First-principles data

When PtSSe in C2/m, no. 12 (-1.2% (100) biaxial strain) is calculated with HSE06+D3(BJ), the volume per atom is 19.7 A^3/atom.
When SeTeW in Cm, no. 8 is calculated with HISS, the calculated electronic band gap is 1.19 eV.
When KNa2OPS3 in Cm, no. 8 (at p = 1 GPa) is calculated with HSE06, the calculated direct gap Eg,dir is 4.373 eV.
When oP10-B4Cr is calculated with SOGGA, the N(E) within ~0.4 eV of EF is 0.112 states/eV per atom.
We ran HSE06 on AsMg2SbSr in P3m1, no. 156 (constrained to the CaMg2AsSb lattice) and found that its calculated direct gap Eg,dir is 1.845 eV.
When Ag3Te4V in P-43m, no. 215 is calculated with PBEsol, the ν_VRH is 0.326, the polycrystalline longitudinal elastic wave velocity vl is 2.345 km s⁻¹, the transverse acoustic velocity vT in polycrystalline form is 1.192 km s⁻¹, the Debye temperature from elastic constants is 126.9 K and the hole effective mass (harmonic mean over directions) is 0.411 m_0.
We ran LDA on PdTiZr in P4/nmm, no. 129 (remark: doubtful: it includes the strain energy of another functional's geometry) and found that its formation energy from the elements is -0.45 eV per atom.
When chalcopyrite As2CdGe in I-42d, no. 122 (ε_[110] = +3%, uniaxial) is calculated with PBEsol (remark: without LO-TO splitting), the highest optical phonon frequency at Γ is 258 1/cm. When As2CdGe (I-42d) is measured, the highest zone-centre phonon is 274 cm⁻¹ (at room temperature, by Raman scattering, on a slice of an ingot).
We ran r2SCAN on Ga3AlAsSb3 in Cm and found that its mean Ga–neighbor distance (4 nearest neighbors) is 2.608 Å.
When CdSe4Sn3 in P4/mmm, no. 123 (strained +4.5% in shear between [100] and [001]) is calculated with PBEsol, the N(E) within ~0.2 eV of EF is 0.124 states/eV per atom, the E(ε) − E(0) is 2.405 meV per atom and the shearing stress is 0.680 GPa.
We ran SevenNet-l3i5+D3(BJ) (machine-learned potential) on HgV2O6 in Amm2 (remark: without LO-TO splitting) and found that its highest optical phonon frequency at Γ is 1000 1/cm.
When AuPSr2 in R3m, no. 160 is calculated with PET-OMAD-S (machine-learned potential), the softest optical mode frequency at q = 0 (negative if unstable) is 62.48 1/cm, the lattice thermal conductivity (κxx + κyy + κzz)/3 at room temperature is 1.026 W m-1 K-1, the κph(300 K) perpendicular to the c axis is 1.036 W m-1 K-1, the lattice thermal conductivity parallel to c (300 K) is 1.007 W m-1 K-1 and the isotropic average of the lattice thermal conductivity tensor at room temperature in the absence of isotopic disorder is 1.027 W m-1 K-1.
We ran mBEEF on CsN3 in R-3m (remark: doubtful) and found that its hole effective mass (harmonic mean over directions) is 2.769 m_0.
When CN2NbTa2 in Pm, no. 6 (strained +4.5% in shear between [100] and [010]) is calculated with PET-OMat-S (machine-learned potential), the softest optical mode frequency at q = 0 (negative if unstable) is 141.9 1/cm.
When Co4Pt5 in I4/mmm, no. 139 is calculated with EAM (force field), the compression modulus is 249 GPa.
We ran PBEsol on Cd2SSeTe2Zn2 in Fmm2, no. 42 and found that its hole effective mass (harmonic mean over directions) is 0.161 m_0, its isotropic shear modulus μ (Hill approximation) is 19.64 GPa, its isotropic Young's modulus in the Voigt–Reuss–Hill (VRH) scheme is 52.44 GPa, its highest zone-center phonon frequency of the computed cell is 264.4 1/cm, its energy relative to the composition-weighted average of Cd4SSeTe2 and Zn4SSeTe2 in their I-42m forms is 11.16 meV per atom and its ν_VRH is 0.335.
We ran HSE06 on Cd2Hg2Se3Te in Pm, no. 6 and found that its volume per atom is 30.7 A^3/atom.
When C4MoTi2V in R3m, no. 160 is calculated with HSE06, the volume per atom is 9.6 A^3/atom.
When K3YNb2O8 in P-3m1 is calculated with PBEsol (remark: without LO-TO splitting), the highest optical phonon frequency at Γ is 887 1/cm.
We ran PBEsol on Ti3W in Cmmm, no. 65 and found that its volume per atom is 16.2 A^3/atom.
When F6LiNb in Fm-3m, no. 225 is calculated with SCAN+rVV10 (remark: doubtful), the hole effective mass (harmonic mean over directions) is 3.500 m_0.
We ran r2SCAN on CaCd2Te5Zn2 in Imm2, no. 44 and found that its volume per atom is 34.0 A^3/atom.
We ran SevenNet-l3i5 (machine-learned potential) on Al2MnSi in P63/mmc, no. 194 and found that its formation energy from the elements is -0.37 eV per atom.
When Co4Hf3Zn in R-3m, no. 166 is calculated with HSE06, the calculated electronic band gap is 0.00 eV.
When Al5AsGaP5 in Cm, no. 8 (at p = 2 GPa) is calculated with r2SCAN, the calculated electronic band gap is 1.78 eV.
We ran optB88-vdW on Li2CaMg3Au6 in Cmmm (remark: doubtful: it includes the strain energy of another functional's geometry) and found that its formation energy from the elements is -0.66 eV per atom.
When CoPtNi4 in P2/m is calculated with rVV10, the N(E) within ~0.4 eV of EF is 1.389 states/eV per atom, the spin polarisation of the electronic states near the Fermi level is -60.54 % and the max. atomic spin moment ms is 1.721 μ_B.
We ran SevenNet-l3i5+D3(BJ) (machine-learned potential) on chalcopyrite As2MgSi (+3% equibiaxial strain in (001), other strain components zero) (remark: without LO-TO splitting) and found that its highest optical phonon frequency at Γ is 351 1/cm.
We ran LDA on D019 WCo3 in P63/mmc (-1% biaxial strain in the (0001) plane) and found that its magnetization M is 0.13 Bohr magnetons per atom.
When InLaOTe2 in Aem2, no. 39 is calculated with HSE06, the me* is 1.53 m_0.
When CaO2Sr in P4/mmm, no. 123 is calculated with WC, the calculated electronic band gap is 3.26 eV.
When CaSe4TeZn4 in Imm2, no. 44 (strained +3% in shear between [100] and [010]) is calculated with LDA, the E(ε) − E(0) is 0.722 meV per atom and the shearing stress is 0.305 GPa.